| compound | symmetry | case | theory | remark | result | expt. |
|---|---|---|---|---|---|---|
| AlMoTi2 | #225 | (110) slab, 4.4 Å thick | DFT (LDA) | - | density of states within about 0.2 eV of the Fermi energy 1.546 states/eV per atom | - |
| B2 iron rhodium | #221 | - | DFT-r2SCAN | - | density of states within about 0.2 eV of the Fermi energy 0.768 states/eV per atom; mean carrier speed at the Fermi energy 3.372 10⁵ m/s; electron spin polarization in an energy window around EF -80.32 %; largest local magnetic moment (spin contribution) 3.353 μ_B | ordered moment = 3.3 μB (for Fe, neutron diffraction) |
| ReRh | - | (110) film, ~10 Å thick ({100} of the parent cubic lattice), outermost Rh replaced by Pt | PW91 | - | density of states within about 0.2 eV of the Fermi energy 1.195 states/eV per atom | - |
| fcc silver | - | (001) slab, 4.1 Å thick | DFT-PBEsol | - | density of states within about 0.2 eV of the Fermi energy 0.321 states/eV per atom | - |
| TaP (tantalum phosphide) | #187 | (11-20) slab, 8.3 Å thick | DFT-PBEsol | doubtful | density of states within about 0.2 eV of the Fermi energy 0.476 states/eV per atom | - |
| AuPdSn2 | #164 | (11-20) slab, 8.5 Å thick | DFT-PBE | - | density of states within about 0.2 eV of the Fermi energy 0.540 states/eV per atom | - |
| NbW3 | #65 | - | DFT-r2SCAN | - | density of states within about 0.2 eV of the Fermi energy 0.368 states/eV per atom; mean carrier speed at the Fermi energy 7.574 10⁵ m/s | - |
| Fe2PAsSe6 | Cm | sheet, 2 layers | rev-vdW-DF2 | doubtful | density of states within about 0.2 eV of the Fermi energy 0.751 states/eV per atom | - |